Pt2Mo-type VNi2
functional: PBE
volume: 11 A^3/atom
measured: volume = 11.57 Å³/atom (diffraction)

CoMn (space group R-3m), (10-10) surface, 4.2 Å film
functional: MEAM (force field)
surface energy: 1.7 J m⁻²

Ga4SeS3 (space group P3m1), neutral selenium-on-sulfur antisite defect (site 1 of 3), 32-atom supercell, referenced to the pure elements
functional: PBE+D3(BJ)
remark: doubtful
defect formation energy: 0.4 eV

SnGe2O6 (space group C2), substitutional bismuth on the tin site, substitution level 1/4
functional: r2SCAN+D3(BJ)-ATM
total spin magnetic moment of the cell: 1 Bohr magnetons
maximum spin magnetic moment on a single atom: 0.199 Bohr magnetons

HfZr2TaS8, two-dimensional structure
functional: r²SCAN
WF: 5.3 eV

ZB GaAs, (110)-oriented surface, 4.0 Å thin film
functional: AM05
calculated minimum direct band gap: 1.894 eV
measured: bulk GaAs (sphalerite, F-43m): band gap = 1.43 eV (at Γ)

ZrGe (space group Fm-3m)
functional: PBEsol
cell length a: 5.412 angstrom
crystallographic density Dx: 6.864 g/cm³
mean nearest-neighbor separation: 2.706 angstrom
shortest interatomic contact: 2.706 angstrom

InSb3Se3TeS2, two-dimensional structure
functional: rev-vdW-DF2
calculated band-gap energy: 0.7 eV